Simulation summary

monoclinic Ag2Sb2O7 in C2/m; HSE06 hybrid DFT; calculated bandgap 0.0 eV
trigonal Ta2SrBa3O9 in P-3m1; AM05; calculated bandgap 3.5 eV
anticotunnite Li2O, +1.2% biaxial strain in the (001) plane; AM05; calculated bandgap 5.7 eV [observed: unstrained Li2O (Fm-3m): band gap = 8.0 eV]
ZnSbSe in Pmn21; HSE06 hybrid DFT; calculated bandgap 0.0 eV
EuCuGe3 in I4mm; HSE06 hybrid DFT; calculated bandgap 0.0 eV
tetragonal Zn2MgO3 in I4/mmm, +2.25% biaxial strain in the (001) plane; WC; calculated bandgap 1.5 eV [observed: Zn2MgO3 (alloy, P63mc): band gap = 3.99 eV (film, optical transmission)]
Al4GeAs2Se in I-42m; RS-DDH; calculated bandgap 1.8 eV
monoclinic In4Au4Sc2YLa in C2/m; r2SCAN+SOC; calculated bandgap 0.0 eV
orthorhombic CsPbBr3 in Pnma, -1.2% uniaxial strain along [100]; HSE06 hybrid DFT; calculated bandgap 3.7 eV
TiNb3C3 in R3m; HSE12s; calculated bandgap 0.0 eV
monoclinic BaP3 in C2/m; EV93; calculated bandgap 1.0 eV
Sr4AlGa3O10 in Fmm2; r2SCAN meta-GGA; calculated bandgap 2.6 eV